crystal, symmetry, case, experiment, theory, remark, result
TaSbO5, I4mm, at 2.5 GPa, -, GGA-PBE, -, cell length a 5.323 Å; unit-cell edge length c 9.168 Å; ρ_calc 4.893 g/cc; average distance from each atom to its closest neighbor 1.904 Å; minimum distance from Ta to its nearest neighbors 1.854 Å; largest Ta–ligand distance in the first coordination shell 1.926 Å
Ag2Cu3NiSn2, "R3m, #160", at 3 GPa, -, LDA, -, D(E) averaged from about 0.2 eV below to about 0.2 eV above E_F 0.336 states/eV per atom
Al4PAs2Sb, I-42m, -, -, GGA-PBE, -, minimum optical phonon frequency ω_min at the Γ point (imaginary modes negative) 91.20 1/cm
Al2Co4NbTi, "P-4m2, #115", "+1% biaxial strain in the (001) plane, other dimensions held", -, GGA-PBE, -, strain energy E_s 3.042 meV per atom; mean in-plane stress (negative in compression) 3.906 GPa
SnGeSi2O8, C2, -1.6% uniaxial strain along [100], -, r2SCAN+rVV10, -, volume per atom 14 Å3/atom
NbVW2, "P2/m, #10", -2.4% uniaxial strain along [010], -, GGA-PBE, -, D(E) averaged from about 0.2 eV below to about 0.2 eV above E_F 0.779 states/eV per atom; average Fermi velocity 5.041 10⁵ m/s; strain energy E_s 6.110 meV per atom; uniaxial stress (tension positive) -5.358 GPa
L12 ZrIr3, Pm-3m, -, volume = 15.33 Å³/atom (diffraction), LDA, -, volume per atom 15 Å3/atom
BiLaPt, "F-43m, #216", on the lattice of LuPtBi, -, HSE, -, calculated minimum direct band gap 0.813 eV
ScNi2, Fd-3m, -, -, GGA-PBEsol, without LO-TO splitting, maximum zone-center phonon frequency (no LO-TO splitting) 342 1/cm
CaSi2, "P4_132, #213", -, "CaSi2 (6-layer polytype, R-3m): formation enthalpy = -113.4 kJ/mol, or -0.3918 eV/atom (powder, 298 K, Knudsen effusion mass spectrometry and microbalance)", MACE-MPA-0 (machine-learned potential), -, heat of formation -0.3 eV atom⁻¹
HfMoSeTe3, "P3m1, #156", -, -, GGA-PBE, -, D(E) averaged from about 0.2 eV below to about 0.2 eV above E_F 0.294 states/eV per atom
NbO4V, "Pmma, #51", +1.5% uniaxial strain along [010], -, MACE-MPA-0 (machine-learned potential), -, volume per atom 19 Å3/atom
cubic SrTiO3, Pm-3m, -1.5% uniaxial strain along [111], -, GGA-PBE, -, directional harmonic mean hole mass ⟨1/m_h*⟩⁻¹ 1.186 m_e; strain energy E_s 2.485 meV per atom; uniaxial stress (tension positive) -4.163 GPa
SSeSn3Te, "P3m1, #156", -, -, r²SCAN, doubtful: the gap is so narrow that the bands may be inverted, effective mass of electrons 0.15 m_e
S3Se2Zn5, "Cm, #8", +3% uniaxial strain along [001], -, r²SCAN, -, cell length a 12.92 Å; lattice parameter b 3.862 Å; unit-cell edge length c 9.811 Å; ρ_calc 4.572 g/cc; average distance from each atom to its closest neighbor 2.369 Å; minimum distance from S to its nearest neighbors 2.345 Å
CuF4Ga, "Cmmm, #65", on the lattice of CuInF4, -, GGA-PBEsol, doubtful, average distance from each atom to its closest neighbor 2.027 Å; average Ga-site bond length (6 nearest neighbors) 2.024 Å
O2Si, "Pccn, #56", -, O2Si (hexagonal quartz-like): density = 2.65 g/cm³, GGA-PBEsol, -, cell length a 4.729 Å; lattice parameter b 8.093 Å; unit-cell edge length c 8.637 Å; ρ_calc 2.415 g/cc; average distance from each atom to its closest neighbor 1.616 Å; minimum distance from Si to its nearest neighbors 1.610 Å
Ga2HgSn, Cm, on the lattice of HgPb2Sn, -, GGA-PBE, -, calculated energy gap 0.0 eV
GeO8SiZr2, "I-4, #82", -1% biaxial strain in the (100) plane, -, PET-OMat-S+D3(BJ) (machine-learned potential), -, volume per atom 10 Å3/atom
Cl5Li2Na3, "C2/m, #12", -, -, PET-OMat-S (machine-learned potential), -, minimum optical phonon frequency ω_min at the Γ point (imaginary modes negative) -55.77 1/cm
In2SeTe, "P6_3mc, #186", -, -, PET-OMAD-S+D3(BJ) (machine-learned potential), -, isotropic shear modulus μ (Hill approximation) 14.85 GPa; Hill Young's modulus E_H 38.61 GPa; C11 58.27 GPa; C12 23.24 GPa; C13 17.95 GPa; C33 55.17 GPa
1T-HfSe2, -, at 1 GPa, "HfSe2 (1T, P-3m1) at ambient pressure: smallest direct gap = 2.02 eV (reflectivity)", PBE+D3(BJ), doubtful: the gap is so narrow that the bands may be crossed or inverted, calculated minimum direct band gap 1.273 eV
BiO2ScSe, "I4mm, #107", -, -, MACE-MPA-0+D3(BJ) (machine-learned potential), -, bulk modulus 73 GPa
TiTa2Al9, Fmmm, +1% biaxial strain in the (001) plane, -, GGA-PBE, -, calculated energy gap 0.0 eV